Simulation summary

r2SCAN shifted to the HSE06 gap predicts that Cs2PdNp3O12 [R-3m] has a calculated energy difference ΔE (absorption onset minus band gap) of 0.52 eV, a direct absorption edge (α = 10 μm⁻¹) of 3.52 eV, an optical absorption coefficient for vertical transitions at a wavelength of 589 nm of 0.00 per μm and an ideal solar cell efficiency for a 0.5 μm thick absorber with direct absorption only of 3.3 %.

HSE06 gives A-type lutetium(III) oxide [P-3m1] a calculated E_gap of 5.53 eV. When Lu2O3 (Ia-3) is measured, the band gap is 5.5 eV (optical edge).